- VCoGa2 (Fm-3m): r²SCAN+rVV10 volume 13 Å3/atom
- Ti5Ru2O2 (I4/mmm): r2SCAN volume 13 Å3/atom
- K2CdO2 (C2/c): r2SCAN volume 19 Å3/atom; vs lab value: K2CdO2 (Pbcn): volume = 19.20 Å³/atom (diffraction)
- CsYTe4 (P4/nbm): r²SCAN+rVV10 volume 37 Å3/atom
- Sr4MnO6 (R-3c): PBEsol volume 14 Å3/atom
- KHf2TiN4 (Pm): r2SCAN volume 13 Å3/atom
- Ba2BiScO6 (Fm-3m): r²SCAN+rVV10 volume 15 Å3/atom
- Zr2TaN4 (C2/m): r2SCAN volume 13 Å3/atom
- Hg2NbVO6 (P1): optB88-vdW volume 15 Å3/atom
- NaTi4Ta14Re16Bi4 (P4/mmm): r2SCAN volume 18 Å3/atom
- Ti4NbSbO13 (P2/m): r²SCAN+U volume 13 Å3/atom
- Pd2Te3S (P21): r²SCAN+rVV10 volume 25 Å3/atom
- ZrBi2 (I4/mcm): r2SCAN volume 27 Å3/atom
- W5ReSi12 (Cmmm): r2SCAN volume 13 Å3/atom
- RbKHfO2(O2) (P21/c): r2SCAN volume 17 Å3/atom
- CuFe3O6 (R3): r²SCAN+U volume 10 Å3/atom
- Hf2ZrPbB5 (P-6m2): PBEsol volume 12 Å3/atom
- BaZn2AsN (Cmcm): r2SCAN volume 19 Å3/atom
- Hf3In2B4 (P-6m2): r2SCAN volume 14 Å3/atom
- BaBi2V4O16 (P-3): r²SCAN+rVV10 volume 15 Å3/atom
- K2PtC2 (P-3m1): r2SCAN volume 24 Å3/atom
- cadmium hydroxide fluoride (P212121): HSE06+D3 volume 11 Å3/atom
- Ba2Sr3O(O2)4 (C2): r2SCAN volume 16 Å3/atom
- NiIn3 (P4/nmm): r2SCAN volume 22 Å3/atom